CdZnS2 (P3m1, no. 156) ([1-100] axis strained uniaxially by -0.75%) was studied in PET-MAD-S 1.6 (machine-learned potential), where its volume equals 22.3 Å³ per atom.
A two-dimensional (2D) nanosheet of TaS2 (ε_biax = +3.2% in plane) was studied in PET-MAD-S 1.6 (machine-learned potential), where its lowest optical phonon at the zone centre (negative if imaginary) equals 206.8 cm⁻¹.
CdYPd (P-62m, no. 189) was studied in SevenNet-0 (machine-learned potential), where its shear modulus (Hill average) equals 12.46 GPa, its Young's modulus (Hill average) equals 35.47 GPa, its elastic constant C11 equals 102.9 GPa, its elastic constant C12 equals 79.36 GPa, its elastic constant C13 equals 71.43 GPa and its elastic constant C33 equals 73.19 GPa.
Within DFT (PBEsol), CrVO3 (R3c, no. 161) (remark: doubtful: two programs disagree under PBEsol) is found to have a density of states within about 0.2 eV of the Fermi level of 0.660 states/eV per atom, a spin polarisation near the Fermi level of 95.76 % and a largest spin moment on one atom of 2.465 μB.
CdGa2S4 (Fd-3m, no. 227) was studied in DFT-LDA, where its volume equals 19.4 Å³ per atom. Experimentally, CdGa2S4 (I-4) has a volume of 22.37 Å³/atom (diffraction).
Within PBE+D3(BJ), CuSb2GaTe5 (P3m1) (+3.6% biaxial strain in the (0001) plane, other dimensions held) (remark: doubtful) is found to have an energy relative to the unstrained cell of 21.86 meV/atom.
Within MACE-MPA-0 (machine-learned potential), SrLiSn (P63/mmc, no. 194) is found to have a volume of 29.0 Å³ per atom.
Within r²SCAN+D3(BJ), Hf2TiS3Se3 (Cm, no. 8) (+0.75% (001) biaxial strain) is found to have a volume of 22.9 Å³ per atom.
β-Si3N4 (P63/m, no. 176) was studied in hybrid DFT (HSE06), where its calculated band gap equals 5.76 eV. Experiment gives Si3N4 (amorphous) a band gap of 5.0 eV (approximate value).
Within DFT (r2SCAN), PdTi2GeSi2 (P4mm) (at 4 GPa) is found to have a volume of 14.8 Å³ per atom.
Te2V2O9 (Fdd2) (-1% biaxial strain in the (001) plane) was studied in DFT (PBE), where its longest distance from V to its first shell of neighbours equals 2.084 Å and its strain normal to the (001) plane equals 0.509 %.
Within DFT (r2SCAN), HfRu3AlN3 (P-6m2) is found to have a density of 9.727 g/cm³, a mean distance to the nearest neighbour of 2.158 Å, a lattice constant a of 3.133 Å, a lattice constant c of 22.12 Å and a mean distance from the Ru site to its first shell of neighbours of 2.137 Å.
Within DFT (PBE), Cs6OCl4 (R-3c) is found to have a volume of 40.8 Å³ per atom. When it is measured, the volume is 38.18 Å³/atom (diffraction).
Within PW91, a sheet of SnGeRhVTe6 (+4.8% biaxial strain in its plane) is found to have a net moment of 0.20 μB per atom.
SnSi3C4 (P-43m, no. 215) ([111] axis strained uniaxially by -0.5%) was studied in DFT (PBE), where its energy relative to the unstrained cell equals 0.366 meV/atom and its uniaxial stress, positive in tension equals -2.104 GPa.
Within DFT (r2SCAN), antiperovskite Ti3InC is found to have a density of states within about 0.2 eV of the Fermi level of 0.608 states/eV per atom.
Within DFT (r2SCAN), Ti4GeSi7 (C2, no. 5) ([001] axis strained uniaxially by +2.4%) is found to have a calculated band gap of 0.00 eV.
LiMg6MnO8 (P4/mmm, no. 123) (+2% (100) biaxial strain) was studied in DFT (PBEsol), where its lattice constant c equals 8.567 Å, its density equals 3.671 g/cm³, its mean distance to the nearest neighbour equals 2.034 Å, its shortest distance from Li to its first shell of neighbours equals 2.071 Å, its longest distance from Li to its first shell of neighbours equals 2.359 Å and its strain normal to the (100) plane equals -1.310 %.
Within DFT (PBEsol), WMoAl10 (P312) is found to have a density of states within about 0.4 eV of the Fermi level of 0.182 states/eV per atom.
Within DFT (PBE), Pb4ZnSnTe6 (P-3m1, no. 164) is found to have a density of 7.465 g/cm³, a mean distance to the nearest neighbour of 3.176 Å, a lattice constant a of 4.525 Å, a lattice constant c of 22.31 Å and a mean distance from the Zn site to its 6 nearest neighbours of 3.010 Å.
WTaCN (Pm) (+3% biaxial strain in the (001) plane) was studied in DFT (r2SCAN), where its longest distance from W to its first shell of neighbours equals 2.296 Å and its strain normal to the (001) plane equals -1.356 %.
AlNi (R-3m, no. 166) was studied in AM05, where its density of states within about 0.2 eV of the Fermi level equals 0.406 states/eV per atom and its mean Fermi velocity equals 6.223 10⁵ m/s.
Al6P5N (P31m, no. 157) (-1.2% (0001) biaxial strain) was studied in LAK, where its energy relative to the unstrained cell equals 4.199 meV/atom and its mean in-plane stress, positive in tension equals -3.019 GPa.
rhodochrosite (MnCO3) (R-3c, no. 167) was studied in PBEsol+U, where its largest spin moment on one atom equals 4.649 μB. In experiments on it, the ordered moment is 5 μB (calcite, for Mn).
Mg2ZnO3 (I4/mmm, no. 139) was studied in DFT (PBEsol), where its lattice constant a equals 2.996 Å, its lattice constant c equals 12.68 Å, its density equals 4.728 g/cm³, its mean distance to the nearest neighbour equals 2.105 Å, its shortest distance from Mg to its first shell of neighbours equals 2.098 Å and its longest distance from Mg to its first shell of neighbours equals 2.119 Å.
MgCd2PAs (P3m1, no. 156) was studied in DFT (PBEsol), where its lattice constant a equals 4.216 Å, its lattice constant c equals 6.804 Å, its density equals 5.629 g/cm³ and its mean distance to the nearest neighbour equals 2.687 Å.
LiBS2 (R3m, no. 160) was studied in DFT (PBE), where its lattice constant a equals 3.373 Å, its lattice constant c equals 18.65 Å, its density equals 2.219 g/cm³ and its mean distance to the nearest neighbour equals 1.972 Å.
Si4C (Imma, no. 74) was studied in GFN1-xTB (tight binding), where its volume equals 17.6 Å³ per atom.
Within PBEsol+U, Cu2InGaO4 (P-3m1) is found to have an elastic constant C33 of 380.0 GPa, an elastic constant C44 of 12.48 GPa, a Poisson's ratio (Hill average) of 0.385, a longitudinal speed of sound in a polycrystal of 5.466 km/s, a transverse speed of sound in a polycrystal of 2.363 km/s and an elastic Debye temperature of 342.2 K.
Within DFT (PBEsol), TiTaC (Imma, no. 74) is found to have a volume of 13.2 Å³ per atom.
YV2Fe5Co5 (Imm2, no. 44) was studied in DFT (PBE), where its energy of formation equals -0.09 eV per atom.
NaCdSb (Pnma, no. 62) (+2.4% equibiaxial strain in (100), other strain components zero) was studied in DFT (PBEsol), where its energy relative to the unstrained cell equals 8.448 meV/atom and its mean in-plane stress, positive in tension equals 2.040 GPa.